Calculated properties

ordered RuPdSi1.5Ge0.5 (space group #6) by MS2 (remark: doubtful: it includes the strain energy of another functional's geometry) => formation energy -0.51 eV per atom
indium aluminum phosphide (In2AlP3) (space group #156) by LDA => formation energy -0.33 eV per atom
ordered Si0.5Ge0.5 (space group #12) by PET-MAD-S 1.6 (machine-learned potential) => formation energy 0.00 eV per atom
magnesium zinc oxide (Mg4Zn3O7) (space group #160) by PBE => formation energy -2.11 eV per atom
sodium manganese zinc arsenide (Na2MnZnAs2) (space group #115) by SevenNet-0 (machine-learned potential) => formation energy -0.36 eV per atom
TaNb3S4Se4 (space group P3m1) by PBE+D3(BJ) => formation energy -0.99 eV per atom
Sr2SnTiO6 (space group P4/mmm) by PBEsol => formation energy -2.77 eV per atom
Mn3Fe8Co intermetallic (space group #155) by PBEsol => formation energy -0.03 eV per atom
lithium indium selenide (LiInSe2) (space group #140) by PET-OMAD-S (machine-learned potential) => formation energy -0.71 eV per atom
lithium tantalum oxide (LiTaO3) (space group #63) by PBE => formation energy -2.58 eV per atom [measured: LiTaO3 (rhombohedral, R3c): formation enthalpy = -2.935 eV/atom (powder, 298 K, oxide melt solution calorimetry with thermochemical cycle)]
rhodium selenide (Rh3Se8) (space group #148) by PBEsol => formation energy -0.44 eV per atom
ordered W0.5Mo0.5O3 (space group #129) by MS2 (remark: doubtful: it includes the strain energy of another functional's geometry) => formation energy -2.06 eV per atom
ordered Hf0.5ZrTi0.5N (space group #38) by PBEsol => formation energy -1.40 eV per atom
KCrH3 (space group Pm-3m) by PBEsol => formation energy 0.02 eV per atom
hexagonal WO3 (space group #191) by PBEsol (remark: doubtful: it includes the strain energy of another functional's geometry) => formation energy -2.16 eV per atom [measured: WO3 (P21/c): formation enthalpy = -195.7 kcal/mol (298 K)]
ZnBa3P2Se (space group #123) by MACE-MPA-0 (machine-learned potential) => formation energy -1.20 eV per atom
hexagonal CrSi2 by AM05 (remark: doubtful: it includes the strain energy of another functional's geometry) => formation energy -0.52 eV per atom [measured: formation enthalpy = -24 kcal/mol (C40)]
SbB2N3 (space group #36) by PBE+D3(BJ) (remark: doubtful: it includes the strain energy of another functional's geometry) => formation energy -0.44 eV per atom
TiMo2NbCo8 intermetallic (space group #156) by PBEsol => formation energy -0.13 eV per atom
TiNbCSi (space group #123) by MACE-MPA-0 (machine-learned potential) => formation energy -0.15 eV per atom
lanthanum yttrium scandium oxide (LaYSc2O6) (space group #123) by LDA (remark: doubtful: it includes the strain energy of another functional's geometry) => formation energy -3.56 eV per atom
TaCrCN (space group Pmm2) by LDA (remark: doubtful: it includes the strain energy of another functional's geometry) => formation energy -0.63 eV per atom
Cu2KBN2 (space group #139) by PET-OMAD-S (machine-learned potential) => formation energy 0.00 eV per atom
NiRb3Ge2O7 (space group #15) by PBE+U => formation energy -1.88 eV per atom